Calculated properties

Within hybrid DFT (HSE06), Cs$_{2}$HgSn$_{3}$Se$_{8}$ (P2$_{1}$2$_{1}$2$_{1}$, #19) is found to have an energy of formation of -0.7 eV per atom.

tetragonal KN$_{3}$ (I4/mcm, #140) was studied in revPBE+D3, where its energy of formation equals -0.2 eV per atom. As measured, it has a formation enthalpy of -1.4 kJ/mol, or -0.00363 eV/atom (298 K).

Within r2SCAN0, NiSO$_{4}$ (Cmcm, #63) is found to have an energy of formation of -1.7 eV per atom. When it is measured, the formation enthalpy is -1.539 eV/atom (298 K, dissociation pressure).

Within r2SCANh, cementite (Fe$_{3}$C) (Pnma, #62) is found to have an energy of formation of 0.2 eV per atom. As measured, it has a formation enthalpy of 5 kcal/mol (298 K).

A15 Nb$_{3}$Pb (Pm$\bar{3}$n, #223) was studied in MS2, where its energy of formation equals 0.0 eV per atom. Measurements on it find a formation enthalpy of -41.6 kJ/mol, or -0.1078 eV/atom (high-temperature direct synthesis calorimetry).

monoclinic NaSbS$_{2}$ was studied in rev-vdW-DF2, where its energy of formation equals -0.7 eV per atom.

CdI2-type CoI$_{2}$ was studied in DFT (PBE), where its energy of formation equals 0.0 eV per atom. Experiment gives it a formation enthalpy of -88.7 kJ/mol, or -0.306 eV/atom (298 K).

Within BLYP, Pd$_{3}$P$_{2}$S$_{8}$ (P$\bar{3}$m1, #164) (remark: it relaxed far from the starting structure) is found to have an energy of formation of -0.3 eV per atom.

Within RPBE, CrSi (P213) is found to have an energy of formation of -0.3 eV per atom. Measurements on it find a formation enthalpy of -13.1 kcal/mol (298 K).

Within revPBE+D3, α-Ce$_{3}$Al is found to have an energy of formation of -0.1 eV per atom. Experiment gives it a formation enthalpy of -108 kJ/mol, or -0.2798 eV/atom (powder, 300 K, direct isoperibol calorimetry).

BaMnO$_{3}$ (P6$_{3}$mc, #186) was studied in r2SCAN+rVV10, where its energy of formation equals -2.7 eV per atom.

Within r2SCANh, elpasolite Cs$_{2}$AgSbCl$_{6}$ is found to have an energy of formation of -1.5 eV per atom.